Simulation summary

r2SCAN+rVV10 gives monoclinic Ti2SnO5 (P2_1) a cell volume per atom of 12.7 Å3/atom.
r2SCAN meta-GGA gives Gd3Y5O12 (P1) a cell volume per atom of 15.2 Å3/atom.
r2SCAN meta-GGA gives monoclinic Ca2CuZn2N3 (C2/c) (spin-paired calculation) a cell volume per atom of 14.5 Å3/atom.
r2SCAN+rVV10 predicts that cubic silver orthophosphate (Ag3PO4) (P-43n) has a cell volume per atom of 13.4 Å3/atom. When it is measured, the volume is 13.68 Å³/atom (diffraction).
DFT (PBEsol) gives triclinic Au5Ge3F (P1) a cell volume per atom of 18.7 Å3/atom.
r2SCAN meta-GGA predicts that Mo3MnFe2NH2 (Fd-3m) has a cell volume per atom of 10.2 Å3/atom.
r2SCAN meta-GGA gives triclinic molybdenum monoxide (MoO) (P-1) (spin-paired calculation) a cell volume per atom of 12.0 Å3/atom.
r2SCAN+rVV10 gives monoclinic SbB3O6 (C2) a cell volume per atom of 10.7 Å3/atom.
r2SCAN+rVV10 predicts that monoclinic Ni2Zr(CN2)N2 (P2_1/c) has a cell volume per atom of 11.4 Å3/atom.
HSE06 hybrid DFT predicts that CaBe3O4 (Ama2) has a cell volume per atom of 9.6 Å3/atom.
r2SCAN+U gives trigonal MnFeSc2O6 (P321) a cell volume per atom of 11.1 Å3/atom.
r2SCAN meta-GGA gives hexagonal rubidium auride (RbAu) (P6_3/mmc) a cell volume per atom of 42.0 Å3/atom. As measured, RbAu (Pm-3m) has a volume of 34.64 Å³/atom (diffraction).